formula	space group	case	theory	remark	result	measured
CaTiSb2	R-3m	-	WC	-	calculated bandgap 0.00 eV	-
Sc2Ag2Cu2InGa	P-4m2	3 + 3 superlattice	HSE	-	DOS within ~0.4 eV of EF 0.284 states/eV per atom	-
Heusler MnCo2Ge	-	-	r²SCAN	-	heat of formation -0.29 eV atom⁻¹	formation enthalpy = -126.4 kJ/mol, or -0.3275 eV/atom (powder, 298 K, high-temperature direct synthesis calorimetry)
tetragonal VSi2 (vanadium silicide)	I4/mmm	-	r²SCAN	-	DOS within ~0.4 eV of EF 0.396 states/eV per atom	-
SrYLuH8	Pmm2	2 + 2 superlattice	LDA	-	calculated bandgap 0.00 eV	-
monoclinic Lu-Sc-Ni-Al compound LuScNi2Al4	C2/m	2/2 SL	SevenNet-l3i5 (machine-learned potential)	-	Hill-averaged shear modulus GH 37.08 GPa; Hill-averaged Young's modulus 98.86 GPa; isotropic Poisson ratio (VRH) 0.333; speed of sound (longitudinal, polycrystalline) 5.143 km/s; transverse sound velocity vt of the polycrystalline aggregate 2.572 km/s; θD from elastic constants 337.5 K	-
tetragonal Sc-Fe-Ru-Co compound Sc8FeRuCo2	P422	1/1 SL	rVV10	doubtful: it includes the strain energy of another functional's geometry	heat of formation -0.27 eV atom⁻¹	-
monoclinic Nb-W compound NbW5	C2/m	-	PBEsol+DMFT	-	calculated bandgap 0.00 eV	-
RuC	P-6m2	-	r²SCAN	-	DOS within ~0.4 eV of EF 0.572 states/eV per atom	-
trigonal Zr2C (zirconium carbide)	P-3m1	-	rSCAN	-	cell volume per atom 17.4 Å³/atom	-
orthorhombic Cu-Ti compound Cu3Ti	Pmmn	-	r²SCAN	-	cell volume per atom 12.6 Å³/atom	-
monoclinic Lu2TaNbO8 (lutetium tantalum niobium oxide)	C2	1/1 SL	GGA-PBEsol	-	cell volume per atom 11.7 Å³/atom	-
CrMoB	P4/nbm	2 + 2 superlattice	r2SCAN+rVV10	-	cell volume per atom 10.7 Å³/atom	-
orthorhombic BeCd2SSe2	Imm2	-	PET-OMat-S (machine-learned potential)	-	heat of formation -0.63 eV atom⁻¹	-
Y2BiO2	I4/mmm	-	LDA	-	DOS within ~0.4 eV of EF 0.119 states/eV per atom	-
orthorhombic Li2PbPH	Cmcm	-	r²SCAN	-	DOS within ~0.4 eV of EF 0.095 states/eV per atom	-